{"formula": "Mn1 Zn3", "sg": "P4/mmm", "case": "-0.8% biaxial strain in the (001) plane", "xc": "PBE", "DOS near EF (about ±0.4 eV) [states/eV per atom]": 0.436, "maximum atom-resolved spin moment [μ_B]": 2.746, "strain energy per atom [meV/atom]": 0.852, "mean in-plane stress σ∥ (positive = tensile) [GPa]": -1.026, "experiment": "unstrained Mn1 Zn3 (α): ordered moment 2.5 μB (for Mn, neutron diffraction)"}
{"formula": "WMo", "sg": "Cmmm", "xc": "PBE", "DOS near EF (about ±0.2 eV) [states/eV per atom]": 0.547, "mean Fermi speed [10⁵ m/s]": 7.615}
{"formula": "O6 Si2 Ti1", "sg": "C2", "case": "+0.5% biaxial strain in the (100) plane", "xc": "rigid-ion Morse (force field)", "volume [Å³ per atom]": 14.5}
{"formula": "ScGaAl2N4", "sg": "Pm", "case": "+0.75% uniaxial strain along [010]", "xc": "HSE06", "computed smallest direct gap [eV]": 4.482}
{"formula": "Al2 Ca1 O6 Sn1", "sg": "R32", "case": "at 15 GPa", "xc": "PBEsol", "remark": "doubtful", "directionally averaged hole effective mass (harmonic mean) [m_0]": 1.882}
{"formula": "Br1 In1 Li1 P1", "sg": "R3m", "xc": "PBE+D3(BJ)", "unit-cell edge length a [angstrom]": 4.024, "cell length c [angstrom]": 19.43, "density [g/cm3]": 4.253, "average distance from each atom to its closest neighbor [angstrom]": 2.563}
{"formula": "In6SbBi5", "sg": "Pmm2", "case": "-1% biaxial strain in the (001) plane", "xc": "WC", "remark": "doubtful", "DOS near EF (about ±0.4 eV) [states/eV per atom]": 0.276}
{"formula": "Na3BiFe2O6", "sg": "C2/m", "xc": "PBE+U", "formation energy from the elements [eV/atom]": -1.73}
{"formula": "Co3 Fe3 Ni4 Pd2", "sg": "Cm", "xc": "PBEsol", "net spin moment [μ_B/atom]": 1.35}
{"formula": "Nb2 O5", "sg": "Cmmm", "case": "-2.4% uniaxial strain along [100]", "xc": "PBE", "computed band gap Eg [eV]": 1.63, "experiment": "unstrained Nb2 O5 (U3O8 type): band gap 3.3 eV"}
{"formula": "B1 GaN", "xc": "PBEsol", "volume [Å³ per atom]": 9.4, "experiment": "GaN (P63mc): volume 11.52 Å³/atom (diffraction)"}
{"formula": "S2 W1", "sg": "Pnma", "xc": "r²SCAN", "remark": "doubtful: it includes the strain energy of another functional's geometry", "ΔE relative to P42/mnm [meV/atom]": 143.1}
{"formula": "LaScAl2O6", "sg": "R32", "xc": "r²SCAN", "formation energy from the elements [eV/atom]": -3.49}
{"formula": "Bi1 Fe2 O6 Sb1", "sg": "Cm", "case": "+2% biaxial strain in the (100) plane", "xc": "PBE", "longest Sb–X distance (X = first-shell neighbor) [angstrom]": 2.082, "ε⊥ (normal to the (100) plane) [%]": -0.411}
{"formula": "Ti3NbAl2C2", "sg": "P-6m2", "xc": "PBE", "remark": "doubtful: it includes the strain energy of another functional's geometry", "total-energy difference E − E(ordered P3m1) [meV/atom]": -0.382}
{"formula": "Cl1 O2 W1", "sg": "P4/mmm", "xc": "LDA", "DOS near EF (about ±0.2 eV) [states/eV per atom]": 0.337, "mean Fermi speed [10⁵ m/s]": 6.428}
{"formula": "Al3PAsSb", "sg": "P3m1", "xc": "MS2", "directionally averaged hole effective mass (harmonic mean) [m_0]": 0.288}
{"formula": "C2 Ge2 Si3 Sn1", "sg": "Pm", "case": "+1.6% biaxial strain in the (010) plane, other dimensions held", "xc": "r²SCAN", "DOS near EF (about ±0.2 eV) [states/eV per atom]": 0.039, "strain energy per atom [meV/atom]": 7.670, "mean in-plane stress σ∥ (positive = tensile) [GPa]": 4.570}
{"formula": "Pt1 Si1 V1", "sg": "P63/mmc", "case": "-0.75% biaxial strain in the (0001) plane", "xc": "rSCAN", "net spin moment [μ_B/atom]": 0.76}
{"formula": "ordered Ta0.75Nb0.25C", "sg": "C2/m", "case": "+1% uniaxial strain along [001]", "xc": "TPSS", "DOS near EF (about ±0.2 eV) [states/eV per atom]": 0.335}
{"formula": "Al1 As3 Sr3", "sg": "Cmce", "case": "-1.5% uniaxial strain along [100]", "xc": "PBE", "volume [Å³ per atom]": 29.0, "experiment": "unstrained Al1 As3 Sr3 (Cmce): volume 28.48 Å³/atom (200 K, diffraction)"}
{"formula": "As1 P1 Ru1", "sg": "Pmn21", "xc": "r²SCAN", "ΘD (elastic) [K]": 561.9}
{"formula": "A15 Ti3Ir", "case": "-3% biaxial strain in the (111) plane", "xc": "r²SCAN", "unit-cell edge length a [angstrom]": 4.976, "density [g/cm3]": 9.085, "average distance from each atom to its closest neighbor [angstrom]": 2.539, "d_min(Ti–first shell) [angstrom]": 2.493, "longest Ti–X distance (X = first-shell neighbor) [angstrom]": 3.133, "ε⊥ (normal to the (111) plane) [%]": 4.385, "experiment": "unstrained Ti3Ir (A15, Pm-3n): a = 5.009 Å"}
{"formula": "Ag1 As2 Mn1 Sr1", "sg": "I-4m2", "xc": "LAK", "DOS near EF (about ±0.2 eV) [states/eV per atom]": 0.258, "degree of spin polarisation around EF [%]": 75.78, "maximum atom-resolved spin moment [μ_B]": 4.096}
{"formula": "famatinite Cu3SbS4", "sg": "I-42m", "case": "+1.5% biaxial strain in the (100) plane", "xc": "LDA", "DOS near EF (about ±0.2 eV) [states/eV per atom]": 0.278, "strain energy per atom [meV/atom]": 2.300, "mean in-plane stress σ∥ (positive = tensile) [GPa]": 1.298}
{"formula": "rutile HfO2", "xc": "PBE", "frequency of the lowest Γ-point optical mode (negative values denote imaginary frequencies) [1/cm]": 91.48}
{"formula": "O8 Si1 Zr3", "sg": "P4/mmm", "case": "at 4.5 GPa", "xc": "LDA", "volume [Å³ per atom]": 9.7}
{"formula": "Hf1 S8 V1 W2", "sg": "Pmm2", "xc": "vdW-DF-cx", "volume [Å³ per atom]": 18.3}
{"formula": "Cr2 N3 Ta4", "sg": "C2/m", "xc": "MACE-MPA-0 (machine-learned potential)", "VRH shear modulus G [GPa]": 80.32, "VRH-averaged elastic modulus E [GPa]": 212.2, "Voigt-Reuss-Hill Poisson ratio ν_VRH": 0.321, "polycrystalline longitudinal elastic wave velocity vl [km/s]": 4.805, "S-wave velocity of the polycrystalline material [km/s]": 2.467, "ΘD (elastic) [K]": 357.7}
{"formula": "Bi2 Fe1 O6 Ru1", "sg": "P4/mmm", "xc": "PBEsol", "volume [Å³ per atom]": 11.8}
{"formula": "Al4 Cu1 Ru1", "sg": "I422", "xc": "PBE", "formation energy from the elements [eV/atom]": -0.31}
{"formula": "ordered Sn0.25Ge0.75Se", "sg": "C2/m", "case": "+1% biaxial strain in the (001) plane", "xc": "PBEsol", "volume [Å³ per atom]": 22.9}